Computed values

NiPdGe₂ in Pmn2₁, -3% (001) biaxial strain; r2SCAN; a-axis lattice constant: 3.414 angstrom; b: 5.391 angstrom; unit-cell edge length c: 6.271 angstrom; theoretical density: 8.931 g/cm^3; average distance from each atom to its closest neighbor: 2.403 angstrom; shortest center-to-vertex distance in the Ni coordination polyhedron: 2.420 angstrom
rutile ruthenia; PBEsol; a-axis lattice constant: 4.469 angstrom; unit-cell edge length c: 3.093 angstrom; theoretical density: 7.155 g/cm^3; average distance from each atom to its closest neighbor: 1.934 angstrom; shortest center-to-vertex distance in the Ru coordination polyhedron: 1.934 angstrom; longest Ru–neighbour distance in the first coordination sphere: 1.973 angstrom [experiment: a = 4.51, c = 3.11 Å (tetragonal), density 6970 kg/m³ (tetragonal, 298 K)]
TaVH in Cm; PBEsol; a-axis lattice constant: 4.601 angstrom; b: 3.215 angstrom; unit-cell edge length c: 4.477 angstrom; theoretical density: 11.68 g/cm^3; average distance from each atom to its closest neighbor: 1.827 angstrom; β angle of the conventional unit cell: 90.20 deg
quartz (silicon(IV) oxide) in P3₂21, at 4 GPa; PBEsol; a-axis lattice constant: 4.766 angstrom; unit-cell edge length c: 5.303 angstrom; theoretical density: 2.869 g/cm^3; average distance from each atom to its closest neighbor: 1.612 angstrom; shortest center-to-vertex distance in the Si coordination polyhedron: 1.612 angstrom; longest Si–neighbour distance in the first coordination sphere: 1.619 angstrom [experiment: SiO2 (alpha quartz, P3121) at ambient pressure: a = 4.913, c = 5.405 Å (298 K, X-ray powder diffraction); SiO2 (β-quartz (low-temperature, trigonal), P3121) at ambient pressure: density 2.65 g/cm³ (298 K)]
ordered W₀.₂₅Mo₀.₇₅Te₂ in Pmm2; rev-vdW-DF2; a-axis lattice constant: 3.535 angstrom; b: 14.07 angstrom; unit-cell edge length c: 6.124 angstrom; theoretical density: 8.136 g/cm^3; average distance from each atom to its closest neighbor: 2.732 angstrom; shortest center-to-vertex distance in the Mo coordination polyhedron: 2.731 angstrom
TiTaNi₄ in F4̄3m; PBE; a-axis lattice constant: 6.742 angstrom; theoretical density: 10.05 g/cm^3; average distance from each atom to its closest neighbor: 2.519 angstrom
ordered Mg₀.₃₇₅Zn₀.₆₂₅O in P3m1, -1% (112̄0) biaxial strain; PBEsol; a-axis lattice constant: 3.241 angstrom; unit-cell edge length c: 20.46 angstrom; theoretical density: 4.659 g/cm^3; average distance from each atom to its closest neighbor: 1.967 angstrom; shortest center-to-vertex distance in the Zn coordination polyhedron: 1.969 angstrom; longest Zn–neighbour distance in the first coordination sphere: 1.987 angstrom
Mg₃MnO₄ in C2/m, -0.75% strain applied along the [001] axis; PBEsol; a-axis lattice constant: 10.04 angstrom; b: 3.006 angstrom; unit-cell edge length c: 5.194 angstrom; theoretical density: 4.129 g/cm^3; average distance from each atom to its closest neighbor: 2.105 angstrom; shortest center-to-vertex distance in the Mg coordination polyhedron: 2.091 angstrom
In₃N₂As in P3m1; PBE; a-axis lattice constant: 3.776 angstrom; unit-cell edge length c: 9.694 angstrom; theoretical density: 6.206 g/cm^3; average distance from each atom to its closest neighbor: 2.264 angstrom
Ag₁₂Sn₃Sb in Pmm2, +1.5% strain applied along the [100] axis; PBEsol; a-axis lattice constant: 4.824 angstrom; b: 5.937 angstrom; unit-cell edge length c: 10.24 angstrom; theoretical density: 10.04 g/cm^3; average distance from each atom to its closest neighbor: 2.915 angstrom; shortest center-to-vertex distance in the Sb coordination polyhedron: 2.961 angstrom
LaSi2NbO8 in I-4m2; PBEsol; a-axis lattice constant: 6.874 angstrom; unit-cell edge length c: 5.986 angstrom; theoretical density: 4.883 g/cm^3; average distance from each atom to its closest neighbor: 1.745 angstrom; shortest center-to-vertex distance in the Si coordination polyhedron: 1.634 angstrom; longest Si–neighbour distance in the first coordination sphere: 1.661 angstrom
wurtzite CdSe in P63mc, +0.5% uniaxial strain along [0001]; PBE; a-axis lattice constant: 4.381 angstrom; unit-cell edge length c: 7.196 angstrom; theoretical density: 5.314 g/cm^3; average distance from each atom to its closest neighbor: 2.686 angstrom; shortest center-to-vertex distance in the Se coordination polyhedron: 2.686 angstrom; longest Se–neighbour distance in the first coordination sphere: 2.695 angstrom [experiment: unstrained CdSe (P63mc): a = 6.05 Å, density 5.66 g/cm³]
BaSbCl in Cc, +0.5% strain applied along the [010] axis; PBE; a-axis lattice constant: 9.781 angstrom; b: 5.323 angstrom; unit-cell edge length c: 10.01 angstrom; theoretical density: 4.274 g/cm^3; average distance from each atom to its closest neighbor: 2.986 angstrom; shortest center-to-vertex distance in the Ba coordination polyhedron: 3.321 angstrom
K₄NaMnO₄ in Pmmn; PBE+U; a-axis lattice constant: 7.922 angstrom; b: 8.246 angstrom; unit-cell edge length c: 5.986 angstrom
VTi₃Si₂Ge₂ in Pm, +1.2% (010) biaxial strain; r2SCAN; a-axis lattice constant: 5.044 angstrom; b: 3.625 angstrom; unit-cell edge length c: 6.625 angstrom; theoretical density: 5.428 g/cm^3; average distance from each atom to its closest neighbor: 2.502 angstrom; shortest center-to-vertex distance in the Ge coordination polyhedron: 2.540 angstrom
TaVN₂ in P6̄, +0.75% strain applied along the [11̄00] axis; r2SCAN; a-axis lattice constant: 5.093 angstrom; unit-cell edge length c: 5.559 angstrom; theoretical density: 10.42 g/cm^3; average distance from each atom to its closest neighbor: 2.038 angstrom; shortest center-to-vertex distance in the Ta coordination polyhedron: 2.013 angstrom; longest Ta–neighbour distance in the first coordination sphere: 2.123 angstrom
InAlO₃ in R3m; r2SCAN; a-axis lattice constant: 3.243 angstrom; unit-cell edge length c: 17.94 angstrom; theoretical density: 5.787 g/cm^3; average distance from each atom to its closest neighbor: 1.936 angstrom
KIr4O8 in I4/m, -1% uniaxial strain along [001]; PBE; a-axis lattice constant: 10.12 angstrom; unit-cell edge length c: 3.181 angstrom; theoretical density: 9.548 g/cm^3; average distance from each atom to its closest neighbor: 2.079 angstrom; shortest center-to-vertex distance in the Ir coordination polyhedron: 1.972 angstrom; longest Ir–neighbour distance in the first coordination sphere: 2.077 angstrom [experiment: unstrained KIr4O8 (I4/m): a = 10.049, c = 3.15 Å (110 K, diffraction)]
YSc₄AlN₆ in P4mm, -1% (001) biaxial strain; PBEsol; a-axis lattice constant: 3.157 angstrom; unit-cell edge length c: 13.55 angstrom; theoretical density: 4.669 g/cm^3; average distance from each atom to its closest neighbor: 2.134 angstrom; shortest center-to-vertex distance in the Sc coordination polyhedron: 2.053 angstrom; longest Sc–neighbour distance in the first coordination sphere: 2.308 angstrom
Be10ZnCdO12 in P1, +2% biaxial strain in the (010) plane; PBE; a-axis lattice constant: 5.497 angstrom; b: 5.344 angstrom; unit-cell edge length c: 7.842 angstrom; theoretical density: 3.825 g/cm^3; average distance from each atom to its closest neighbor: 1.680 angstrom; shortest center-to-vertex distance in the Be coordination polyhedron: 1.582 angstrom
RuIr in P4/mmm; PBEsol; a-axis lattice constant: 2.683 angstrom; unit-cell edge length c: 3.805 angstrom; theoretical density: 17.79 g/cm^3; average distance from each atom to its closest neighbor: 2.683 angstrom
Zn₂NiO₃ in P3̄m1, -2% (0001) biaxial strain; PBE; a-axis lattice constant: 2.979 angstrom; unit-cell edge length c: 7.545 angstrom; theoretical density: 6.801 g/cm^3; average distance from each atom to its closest neighbor: 2.125 angstrom; shortest center-to-vertex distance in the Zn coordination polyhedron: 2.139 angstrom; longest Zn–neighbour distance in the first coordination sphere: 2.142 angstrom
ordered Sn₀.₂Ge₀.₁Si₀.₇ in R3m, -1.5% (0001) biaxial strain; r2SCAN; a-axis lattice constant: 3.960 angstrom; unit-cell edge length c: 49.71 angstrom; theoretical density: 3.740 g/cm^3; average distance from each atom to its closest neighbor: 2.389 angstrom; shortest center-to-vertex distance in the Ge coordination polyhedron: 2.416 angstrom; longest Ge–neighbour distance in the first coordination sphere: 2.640 angstrom
Si2CSn in R3m, at 2 GPa; rev-vdW-DF2; a-axis lattice constant: 3.067 angstrom; unit-cell edge length c: 24.35 angstrom; theoretical density: 4.693 g/cm^3; average distance from each atom to its closest neighbor: 2.096 angstrom; shortest center-to-vertex distance in the Si coordination polyhedron: 1.874 angstrom; longest Si–neighbour distance in the first coordination sphere: 1.910 angstrom